First-principles data

Calculations on CrZrCN in P4/mmm, #123 with MACE-MPA-0 (machine-learned potential) yield a G_VRH of 149.2 GPa, an aggregate Young's modulus Y (VRH) of 365.7 GPa, a second-order elastic constant C11 of 469.4 GPa, a second-order elastic constant C12 of 191.0 GPa, a second-order elastic constant C13 of 69.96 GPa and a second-order elastic constant C33 of 419.9 GPa. Calculations on GaAlO3 in Pmn2_1, #31 with DFT-PBE yield a calculated lowest direct bandgap of 2.316 eV. Experimentally, GaAlO3 (alloy, R-3c) has a band gap of 6.45 eV (film, XPS energy-loss onset). Calculations on ordered HgS0.5Se0.5 in P3m1, #156 with PET-OMAD-S (machine-learned potential) yield an enthalpy of formation of -0.19 eV per atom. Calculations on CsKNO8Br in I-4m2, #119 with DFT (LDA) (remark: doubtful: the average over energy may be far from the value at the Fermi level itself, and can even change the other way) yield a N(E) within ~0.4 eV of E_F of 0.624 states/eV per atom. With DFT-r2SCAN, we obtain for MgZn5O6 in P3m1, #156 (+2% strain along [1-100], no Poisson relaxation) a calculated band-gap energy of 1.44 eV. Calculations on Li2Au3Cl6 in C2/m, #12 with optB88-vdW (remark: doubtful: the average over energy may be far from the value at the Fermi level itself, and can even change the other way) yield a N(E) within ~0.4 eV of E_F of 0.386 states/eV per atom. Calculations on a sheet of GeS with DFT-PBEsol yield a lowest Γ-point phonon frequency excluding acoustic modes (imaginary reported as negative) of 81.14 cm-1. With PBEsol+U, we obtain for Cu2InAlO4 in P2/m, #10 a CBM effective mass of 0.47 m_0. Calculations on NiFe in Fmmm, #69 (ε_[100] = +1%, uniaxial) with DFT-PBEsol yield a N(E) within ~0.2 eV of E_F of 0.918 states/eV per atom, a spin polarization near E_F of -51.75 %, a maximum site-projected spin moment of 2.590 Bohr magnetons, an E_strained − E_unstrained of 0.856 meV/atom and a σ_uniaxial (tensile > 0) of 2.264 GPa. Experiment gives unstrained NiFe (alloy, Fm-3m) an ordered moment of 2.6 μB (for Fe, neutron diffuse scattering). With DFT-PBEsol, we obtain for CaCo2ZrO6 in P4/mmm a volume per atom of 9.7 Å^3/atom. With MACE-MPA-0 (machine-learned potential), we obtain for LaTi2BiO6 in R32 (remark: without LO-TO splitting) a highest-frequency Γ mode without LO–TO splitting of 548 cm-1. With DFT-PBE, we obtain for VWSi4 in C2/m, #12 (biaxial ε_∥ = +1%, (001) plane) a longest center-to-vertex distance in the V coordination polyhedron of 2.646 Å and a relative change in the (001) interplanar spacing of -0.596 %. Calculations on ordered Ge1.5Si1.5N4 in Imm2, #44 (biaxial ε_∥ = +1.5%, (001) plane) with HSE06@PBE yield a calculated lowest direct bandgap of 3.468 eV. With MACE-MPA-0 (machine-learned potential), we obtain for Ni2AsSb in P-6m2 (remark: without LO-TO splitting) a highest-frequency Γ mode without LO–TO splitting of 260 cm-1. Calculations on CsTiBr3 in P6_3/mmc, #194 with DFT-PBEsol (remark: doubtful: the k-mesh, or the interpolation on it, may be too coarse) yield a maximum site-projected spin moment of 1.052 Bohr magnetons. Calculations on BN in F-43m (+2.4% uniaxial strain along [110]) with DFT-r2SCAN yield a static relative permittivity of 7.1. Measurements on unstrained BN (zincblende, F-43m) find a static permittivity of 6.8 (300 K). With DFT (LDA), we obtain for ScGe2SbTe5 in P3m1 a hole effective mass (harmonic mean over directions) of 0.116 m_0. With DFT-PBE, we obtain for HfCrC2 in R-3m, #166 a volume per atom of 10.6 Å^3/atom. With PBE0@PBE, we obtain for PbGeCl4 in R-3m a calculated lowest direct bandgap of 4.916 eV. With DFT-PBEsol, we obtain for Mg3S2Se in P3m1, #156 a lowest Γ-point phonon frequency excluding acoustic modes (imaginary reported as negative) of 35.77 cm-1, a direction-averaged optical dielectric constant of 4.333, a polarization-averaged long-wavelength refractive index of 2.082 and a Δn (n_e − n_o) of 0.027. With MACE-MPA-0 (machine-learned potential), we obtain for Li3TaSe2Te2 in Cm an energy relative to the Cmm2 ordering of 0.000 meV/atom. Calculations on TaRuRhCo in Pmmm, #47 (at 2.5 gigapascals) with DFT-PBE yield a N(E) within ~0.2 eV of E_F of 0.935 states/eV per atom and an average v_F of 3.744 10⁵ m/s. With DFT-PBE, we obtain for YNiAl in P-62m, #189 a volume per atom of 18.3 Å^3/atom. Calculations on GeSi5C6 in P3m1, #156 (at 4 gigapascals) with HSE06@PBE yield a calculated lowest direct bandgap of 4.164 eV.